First-principles data

Crystal & Space group & Theory & Electronic DOS in a window of about ±0.2 eV centered on the Fermi energy [states/eV per atom] & Spin polarization P close to the Fermi level [%] & Largest on-site spin moment [Bohr magnetons] & experiment \\
\hline
ThCr2Si2-type LaCo2P2 & I4/mmm & PBEsol & 0.731 & 34.22 & 0.454 & ordered moment = 0.46 μB (single crystal, for Co, 2 K, spontaneous magnetisation per Co) \\